Calculations on CuS in P6$_3$mc (+1.2% (0001) biaxial strain) with HSE yield a calculated band gap of 0.00 eV. With HSE, we obtain for Hf$_6$PtAl$_2$ in P-62m (-2% (11-20) biaxial strain) a calculated band gap of 0.00 eV. Experiment gives unstrained BaTiO3 (perovskite) a band gap of 3.4 eV (thermal gap (electron-hole ionisation enthalpy), extrapolated to 0 K). With AM05+U, we obtain for orthorhombic BaTiO$_3$ (+2.25% shear, axes [100] and [001]) a calculated band gap of 2.80 eV. Calculations on AuSbF$_6$ in R-3 with HISS yield a calculated band gap of 3.57 eV. Calculations on Zr$_2$PdSi$_2$ in Immm with HISS yield a calculated band gap of 0.00 eV. With HSEsol, we obtain for RhCu$_2$ in I4/mmm a calculated band gap of 0.00 eV. With r²SCAN, we obtain for KRbLaYTe$_4$ in P2/m ((001) plane strained biaxially by +1.6%, remaining dimensions unchanged) a calculated band gap of 1.94 eV. Calculations on Z phase (NbCrN) with OFR2 yield a calculated band gap of 0.00 eV. With DFT-LDA, we obtain for CaPb2Br2Cl4 in Cm a calculated band gap of 3.26 eV. With N12-SX, we obtain for ordered Ge$_{0.7}$Si$_{0.3}$ in Imm2 a calculated band gap of 1.11 eV. Experimentally, In0.5Ga0.5P (alloy, F-43m) has a band gap of 1.9 eV (295 K). With DD-RSH-CAM, we obtain for CuAu-ordered In$_{0.5}$Ga$_{0.5}$P a calculated band gap of 1.75 eV. With HSE, we obtain for Mn$_4$Zn$_3$GaGe$_4$ in Amm2 a calculated band gap of 0.00 eV. Calculations on TiNi$_3$ in Fmmm with HSE yield a calculated band gap of 0.00 eV. Calculations on LiC$_2$HO$_2$ in P-1 (ε_[100] = +3%, uniaxial) with LMBJ yield a calculated band gap of 4.42 eV. Calculations on Ag$_2$Ga$_2$S$_3$Te in C2 with revPBE0 yield a calculated band gap of 2.61 eV. Measurements on TiN (rock-salt (B1), Fm-3m) find a band gap of 0 eV (a metal, no gap). Calculations on TiN in P-62m with r2SCAN+SOC yield a calculated band gap of 0.00 eV.